{"formula": "L12 Ni₃Sn", "sg": "Pm3̄m", "xc": "LAK", "average DOS within approximately ±0.4 eV of the Fermi level [states/eV per atom]": 0.750}
{"formula": "BaMgCu₂", "sg": "P6₃/mmc", "case": "Mn_Cu, 1 in 16", "xc": "DFT-r2SCAN", "average DOS within approximately ±0.4 eV of the Fermi level [states/eV per atom]": 0.520, "DOS spin polarization near E_F [%]": -7.54, "maximum local spin moment [Bohr magnetons]": 4.283}
{"formula": "B1 ScSe", "case": "Ta_Sc, 1 in 16", "xc": "DFT-r2SCAN", "average DOS within approximately ±0.4 eV of the Fermi level [states/eV per atom]": 0.595}
{"formula": "Cu₂Ag₂Al₃", "sg": "P1", "xc": "DFT-HSE06", "average DOS within approximately ±0.4 eV of the Fermi level [states/eV per atom]": 0.239, "max. Γ phonon freq. (computed cell) [cm-1]": 304.0, "mixing enthalpy with respect to R3 Ag₄Al₃ and R3 Cu₄Al₃ [meV/atom]": 20.83}
{"formula": "TaW2MoAs6", "sg": "Cm", "case": "neutral W vacancy (8-fold site), 30-atom cell", "xc": "r²SCAN+SOC", "average DOS within approximately ±0.4 eV of the Fermi level [states/eV per atom]": 0.403}
{"formula": "TiPd9Te2", "sg": "P4/mmm", "xc": "DFT-r2SCAN", "average DOS within approximately ±0.4 eV of the Fermi level [states/eV per atom]": 0.697}
{"formula": "Au₃Cu₄", "sg": "Fmmm", "xc": "DFT (LDA)", "average DOS within approximately ±0.4 eV of the Fermi level [states/eV per atom]": 0.279}
{"formula": "Ti₄C₃Sb", "sg": "P6₃/mmc", "xc": "MVS", "average DOS within approximately ±0.4 eV of the Fermi level [states/eV per atom]": 0.396}
{"formula": "RuNi₂Cu", "sg": "P6̄m2", "case": "neutral Ru_Cu, 36-atom cell", "xc": "DFT-PBEsol", "average DOS within approximately ±0.4 eV of the Fermi level [states/eV per atom]": 1.276, "DOS spin polarization near E_F [%]": -2.88, "maximum local spin moment [Bohr magnetons]": 0.511}
{"formula": "GdNi₂O₄", "sg": "I4₁/a", "case": "neutral Oᵢ, 28-atom cell", "xc": "DFT-HSE06", "remark": "doubtful: the cells may be in different spin or electronic states, so their differences needn't come from the stated change", "average DOS within approximately ±0.4 eV of the Fermi level [states/eV per atom]": 0.008}
{"formula": "ZrCo₄Au", "sg": "F4̄3m", "case": "Pt_Co, 1 in 16", "xc": "DFT-r2SCAN", "average DOS within approximately ±0.4 eV of the Fermi level [states/eV per atom]": 0.848, "DOS spin polarization near E_F [%]": -49.35, "M_tot per cell [Bohr magnetons]": 22.91, "maximum local spin moment [Bohr magnetons]": 1.813}
{"formula": "TaNb3C2N2", "sg": "P-6m2", "case": "neutral C interstitial, 32-atom cell", "xc": "DFT-r2SCAN", "average DOS within approximately ±0.4 eV of the Fermi level [states/eV per atom]": 0.294}
{"formula": "B11 TiAu", "sg": "P4/nmm", "case": "Pt_Au, 1 in 16", "xc": "DFT-PBEsol", "average DOS within approximately ±0.4 eV of the Fermi level [states/eV per atom]": 0.612}
{"formula": "CoRh₄PtNi₂", "sg": "Cm", "xc": "DFT-PBEsol", "average DOS within approximately ±0.4 eV of the Fermi level [states/eV per atom]": 1.449, "DOS spin polarization near E_F [%]": -14.41, "maximum local spin moment [Bohr magnetons]": 1.832, "mixing enthalpy with respect to Cm Co₅PtNi₂ and Cm Rh₅PtNi₂ [meV/atom]": 11.13}
{"formula": "La₆Sn₂NO", "sg": "Fm3̄m", "case": "Bi_Sn, 1 in 8", "xc": "vdW-DF3-opt2", "average DOS within approximately ±0.4 eV of the Fermi level [states/eV per atom]": 0.807}
{"formula": "La₂Pd₂In", "sg": "P4/mbm", "case": "neutral Pd_In, 30-atom cell", "xc": "DFT-PBEsol", "average DOS within approximately ±0.4 eV of the Fermi level [states/eV per atom]": 0.631}
{"formula": "Mn₂AlB₂ MAB phase", "case": "Pd_Mn, 1 in 10", "xc": "MS-B86bl", "average DOS within approximately ±0.4 eV of the Fermi level [states/eV per atom]": 0.375, "DOS spin polarization near E_F [%]": 20.49, "M_tot per cell [Bohr magnetons]": 2.438, "maximum local spin moment [Bohr magnetons]": 1.085}
{"formula": "MgSnIn₄Se₈", "sg": "R3m", "xc": "DFT-HSE06", "average DOS within approximately ±0.4 eV of the Fermi level [states/eV per atom]": 0.145}
{"formula": "Sr2CoAuN", "sg": "P4/mmm", "case": "Ag substituting for Au, 1 in 6", "xc": "DFT-PBEsol", "average DOS within approximately ±0.4 eV of the Fermi level [states/eV per atom]": 0.439}
{"formula": "γ-MoC", "sg": "P6̄m2", "case": "Mg_Mo, 1 in 18", "xc": "DFT-PBEsol", "average DOS within approximately ±0.4 eV of the Fermi level [states/eV per atom]": 0.329}
{"formula": "Sc₁₀In₃Sb₃", "sg": "P6̄2m", "case": "Ti_Sc (next to 3 In, 3 Sb and 2 Sc), 1 in 20", "xc": "DFT-r2SCAN", "average DOS within approximately ±0.4 eV of the Fermi level [states/eV per atom]": 0.696, "DOS spin polarization near E_F [%]": 3.79, "M_tot per cell [Bohr magnetons]": 3.847, "maximum local spin moment [Bohr magnetons]": 1.271}
{"formula": "Zr15C10N2O3", "sg": "Cm", "case": "close pair", "xc": "DFT-PBEsol", "average DOS within approximately ±0.4 eV of the Fermi level [states/eV per atom]": 0.294}
{"formula": "YbBi₂O₄Cl", "sg": "P4/mmm", "case": "neutral Clᵢ, 32-atom cell", "xc": "TPSS", "remark": "doubtful: the average over energy may be far from the value at the Fermi level itself, and can even change the other way", "average DOS within approximately ±0.4 eV of the Fermi level [states/eV per atom]": 0.385}
{"formula": "hexagonal TaB₂", "case": "Ti_Ta, 1 in 8", "xc": "DFT (LDA)", "average DOS within approximately ±0.4 eV of the Fermi level [states/eV per atom]": 0.305}
{"formula": "TiMo2NbC4", "sg": "P-1", "xc": "r²SCAN+D3(BJ)-ATM", "average DOS within approximately ±0.4 eV of the Fermi level [states/eV per atom]": 0.287}
{"formula": "Y3Rh4In7", "sg": "P-1", "case": "neutral In interstitial, 28-atom cell", "xc": "HISS", "average DOS within approximately ±0.4 eV of the Fermi level [states/eV per atom]": 0.372}
{"formula": "MgLaSn", "sg": "I4/mmm", "case": "neutral V_La, 30-atom cell", "xc": "DFT-HSE06", "remark": "doubtful: the average over energy may be far from the value at the Fermi level itself, and can even change the other way", "average DOS within approximately ±0.4 eV of the Fermi level [states/eV per atom]": 0.420}
{"formula": "HfGa2-type TiAl₂", "case": "W_Ti, 1 in 8", "xc": "DFT-r2SCAN", "average DOS within approximately ±0.4 eV of the Fermi level [states/eV per atom]": 0.459}
{"formula": "Zr₄NbC₅", "sg": "R3̄m", "case": "neutral V_C (site 2 of 3), 30-atom cell", "xc": "DFT-r2SCAN", "average DOS within approximately ±0.4 eV of the Fermi level [states/eV per atom]": 0.234}
{"formula": "Zr₃Ga₅", "sg": "Cmcm", "case": "Li_Ga (site 1 of 3), 1 in 20", "xc": "DFT-r2SCAN", "average DOS within approximately ±0.4 eV of the Fermi level [states/eV per atom]": 0.376}
{"formula": "ScTaFe₄", "sg": "F4̄3m", "xc": "HISS", "average DOS within approximately ±0.4 eV of the Fermi level [states/eV per atom]": 0.282, "DOS spin polarization near E_F [%]": 68.95, "maximum local spin moment [Bohr magnetons]": 3.008, "expt.": "ScTaFe4 (alloy, P63/mmc): ordered moment = 0.38 μB (for Fe, 1.5 K, neutron powder diffraction)"}
{"formula": "YMn₂Si₂", "sg": "I4/mmm", "case": "Cr_Mn, 1 in 10", "xc": "DFT-HSE06", "remark": "doubtful: the cell isn't fully relaxed", "average DOS within approximately ±0.4 eV of the Fermi level [states/eV per atom]": 0.273, "DOS spin polarization near E_F [%]": -22.20, "M_tot per cell [Bohr magnetons]": 39.07, "maximum local spin moment [Bohr magnetons]": 4.089}